DFT results

[r²SCAN] B₂AsSb (space group P-4m2), -2.25% strain applied along the [001] axis: volume = 15.7 A^3/atom
[LDA] Al2TeSe4 (space group I4/m), at 1.5 GPa: volume = 23.2 A^3/atom
[PBEsol] CaCdLaAg intermetallic (space group P4mm): volume = 26.5 A^3/atom
[PBEsol] MgZn₈ intermetallic (space group I4/mmm): volume = 14.7 A^3/atom
[HSEsol] nickel indium carbide (Ni₆In₂C) (space group Fm-3m): volume = 11.4 A^3/atom
[r²SCAN] stannite Cu₂CdSiTe₄: volume = 28.0 A^3/atom
[PBEsol] strontium copper germanide (SrCuGe) (space group P6₃/mmc), (11-20)-plane biaxial strain: -0.8%: volume = 22.6 A^3/atom
[LDA] Be2HgZn3O6 (space group P3m1): volume = 10.4 A^3/atom
[LDA] indium gallium aluminum phosphide (In₃Ga₂Al₂P₇) (space group R3m): volume = 21.9 A^3/atom
[HSE06] Ni₅SiAs (space group P4/mmm): volume = 11.5 A^3/atom
[r2SCAN+D3(BJ)-ATM] MoSiGe (space group P3₂12), (0001)-plane biaxial strain: +1.5%: volume = 14.3 A^3/atom
[MACE-MPA-0 (machine-learned potential)] LaPdPt₄ intermetallic (space group Cmmm): volume = 19.1 A^3/atom
[r²SCAN] thallium vanadium selenide (Tl₃VSe₄) (space group I-43m): volume = 29.9 A^3/atom
[r²SCAN] ordered CSi₀.₅Ge₁.₅ (space group Imm2): volume = 15.4 A^3/atom
[r²SCAN] chalcopyrite silver aluminum ditelluride, (110)-plane biaxial strain: +1.6%: volume = 31.3 A^3/atom; vs measured: unstrained AgAlTe2 (I-42d): volume = 29.31 Å³/atom (diffraction)
[EAM (force field)] Ta6Ni3Pt (space group Amm2): volume = 15.6 A^3/atom